crystal	symmetry	system	lab value	functional	remark	result
monoclinic ScAgV<sub>2</sub>O<sub>7</sub>	C2, #5	-0.8% uniaxial strain along [100]	-	HSE06 hybrid DFT	-	a-axis length 7.264 Å; lattice parameter b 8.685 Å; unit cell dimension c 4.959 Å; crystal density 4.005 g/cc; ⟨d<sub>NN</sub>⟩ 1.788 Å; shortest Ag–neighbor distance in the first coordination shell 2.356 Å
rhombohedral ordered Hg<sub>0.8</sub>Zn<sub>0.2</sub>Se<sub>0.4</sub>Te<sub>0.6</sub>	R3m, #160	+1.5% shear strain between [0001] and [1-100]	-	DFT (PBEsol)	-	energy difference ΔE with respect to the unstrained lattice 0.294 meV per atom; shear stress τ 0.203 GPa
B7NP6	I-4m2	+3% biaxial strain in the (001) plane, other dimensions held	-	GFN1-xTB (tight binding)	-	electron effective mass m* 0.40 m₀
monoclinic Rb<sub>2</sub>SrSn<sub>2</sub>S<sub>4</sub>	C2/m, #12	+2% biaxial strain in the (001) plane, other dimensions held	-	DFT (PBEsol)	-	electron effective mass m* 0.41 m₀
monoclinic Pd<sub>8</sub>InSn<sub>2</sub>	C2/m, #12	-	-	HSE06 hybrid DFT	-	computed energy band gap 0.00 eV
cubic ScPb2TaO6	Fm-3m	-	-	TPSS	-	electron effective mass m* 0.27 m₀
tetragonal Be<sub>2</sub>SnPbAs<sub>4</sub>	I-4, #82	at 1 GPa	-	PET-MAD-S 1.6 (machine-learned potential)	-	atomic volume 22.5 Å³/atom
orthorhombic BiPTe	Pnma, #62	-	-	WC	-	DOS near E<sub>F</sub> (about ±0.4 eV) 0.236 states/eV per atom
tetragonal Ta<sub>4</sub>Pt<sub>5</sub>Pd	P4/mmm, #123	+4.5% uniaxial strain along [100], other dimensions held	-	MS-PBEl	-	computed energy band gap 0.00 eV
tetragonal AgCuPS<sub>4</sub>	I-4, #82	-	-	DFT-LDA	-	DOS near E<sub>F</sub> (about ±0.2 eV) 0.629 states/eV per atom
monoclinic Pb<sub>3</sub>Se<sub>4</sub>	C2/m, #12	-	-	PET-OMAD-S (machine-learned potential)	-	bulk modulus K 30 GPa
rock-salt GeSe	-	-	GeSe (Pnma): formation enthalpy = -50.3 kJ/mol (298.15 K, fluorine combustion calorimetry)	PET-MAD-S 1.6 (machine-learned potential)	doubtful: it includes the strain energy of another functional's geometry	E<sub>form</sub> -0.14 eV atom⁻¹
tetragonal AgAlSnSe<sub>4</sub>	I-4, #82	-	-	HSE06 hybrid DFT	doubtful	directional harmonic mean hole mass ⟨1/m<sub>h</sub>*⟩⁻¹ 0.404 m₀
tetragonal CO<sub>2</sub>	P4<sub>2</sub>/mnm, #136	at 1 GPa	CO2 (alpha-CO2 (cubic), Pa-3): highest zone-centre phonon = 2344 cm⁻¹ (film, 65 K, infrared transmission spectroscopy)	rVV10	without LO-TO splitting	highest-frequency Γ mode without LO–TO splitting 2276 1/cm
trigonal TiNiB	P-3m1, #164	-	-	DFT-LDA	doubtful: it includes the strain energy of another functional's geometry	E<sub>form</sub> -0.48 eV atom⁻¹
hexagonal ScV<sub>2</sub>	P6/mmm, #191	+2% biaxial strain in the (0001) plane	-	r2SCAN meta-GGA	doubtful	energy difference ΔE with respect to the unstrained lattice 10.14 meV per atom